Computed values

Calculations on orthorhombic EuTa₂WS₆ (Amm2, orthorhombic) with r²SCAN (remark: the magnetic order is undecided) yield a maximum local moment m_max of 6.82 μB, a Js of 0.39 T and a lowest energy among non-FM spin configurations, referenced to FM of 1 meV per magnetic atom.

Calculations on Eu2Ag7Zn2In8 (C2/m) with r²SCAN yield a maximum local moment m_max of 6.90 μB, a Js of 0.00 T, an absolute value of the spin polarization at EF of 0.00 % and a lowest energy among non-FM spin configurations, referenced to FM of -6 meV per magnetic atom.

Calculations on tetragonal FeGa (P4/mmm, tetragonal) with r²SCAN yield a maximum local moment m_max of 2.61 μB, a Js of 0.00 T, an absolute value of the spin polarization at EF of 0.00 % and a lowest energy among non-FM spin configurations, referenced to FM of -134 meV per magnetic atom.

With r²SCAN+U, we obtain for monoclinic Cu₂ZnNiO₄ (P2/c, monoclinic) a maximum local moment m_max of 1.64 μB, a Js of 0.00 T and a lowest energy among non-FM spin configurations, referenced to FM of -74 meV per magnetic atom.

Calculations on tetragonal LiMg₃Zr₄N₈ (P-4m2, tetragonal) with r²SCAN yield a maximum local moment m_max of 0.23 μB, a Js of 0.05 T, an absolute value of the spin polarization at EF of 55 % and a lowest energy among non-FM spin configurations, referenced to FM of 6 meV per magnetic atom.

Calculations on Cr5PoTe4 (I4/m) with r²SCAN yield a maximum local moment m_max of 3.89 μB, a Js of 0.97 T, an absolute value of the spin polarization at EF of 100 % and a lowest energy among non-FM spin configurations, referenced to FM of 49 meV per magnetic atom.

With r²SCAN+rVV10, we obtain for LaMnTe4 (P4/nmm) a maximum local moment m_max of 4.22 μB, a Js of 0.00 T, an absolute value of the spin polarization at EF of 0.00 % and a lowest energy among non-FM spin configurations, referenced to FM of -358 meV per magnetic atom.

With r²SCAN, we obtain for cubic Fe₅O₈ (F-43m, cubic) (remark: the magnetic order is undecided) a maximum local moment m_max of 3.72 μB, a Js of 0.32 T, an absolute value of the spin polarization at EF of 77 % and a lowest energy among non-FM spin configurations, referenced to FM of -203 meV per magnetic atom.

Calculations on rhombohedral NiPtRh₂O₆ (R3, rhombohedral) with r²SCAN+U (remark: the magnetic order is undecided) yield a maximum local moment m_max of 1.66 μB, a Js of 0.22 T and a lowest energy among non-FM spin configurations, referenced to FM of 0.0 meV per magnetic atom.

With r²SCAN+U, we obtain for rhombohedral Ni₅Pd₃O₁₂ (R3, rhombohedral) (remark: the magnetic order is undecided) a maximum local moment m_max of 1.66 μB, a Js of 0.00 T and a lowest energy among non-FM spin configurations, referenced to FM of -3 meV per magnetic atom.

Calculations on Fe2Cr3O12 (P21/c) with r²SCAN yield a maximum local moment m_max of 3.83 μB, a Js of 0.00 T and a lowest energy among non-FM spin configurations, referenced to FM of -18 meV per magnetic atom.

With r²SCAN+U, we obtain for Ni(BrO3)2 (P21) (remark: the magnetic order is undecided) a maximum local moment m_max of 1.71 μB, a Js of 0.18 T and a lowest energy among non-FM spin configurations, referenced to FM of 0.0 meV per magnetic atom.

Calculations on cubic TaO₂ (Fm-3m, cubic) with r²SCAN yield a maximum local moment m_max of 0.50 μB, a Js of 0.38 T, an absolute value of the spin polarization at EF of 100 % and a lowest energy among non-FM spin configurations, referenced to FM of 11 meV per magnetic atom.

With r²SCAN+rVV10, we obtain for CsMnBi (P4/nmm) a maximum local moment m_max of 4.38 μB, a Js of 0.00 T and a lowest energy among non-FM spin configurations, referenced to FM of -202 meV per magnetic atom. In the lab, it shows an ordered moment of 4.33 μB (powder, for Mn, 8.5 K, neutron diffraction).

With r²SCAN+U, we obtain for triclinic TiTaV₂O₅N (P1, triclinic) a maximum local moment m_max of 2.07 μB, a Js of 0.00 T and a lowest energy among non-FM spin configurations, referenced to FM of -201 meV per magnetic atom.

Calculations on orthorhombic MnZn₃ (Pnma, orthorhombic) with r²SCAN yield a maximum local moment m_max of 3.71 μB, a Js of 0.00 T, an absolute value of the spin polarization at EF of 0.00 % and a lowest energy among non-FM spin configurations, referenced to FM of -59 meV per magnetic atom. As measured, MnZn3 (α) has an ordered moment of 2.5 μB (for Mn, neutron diffraction).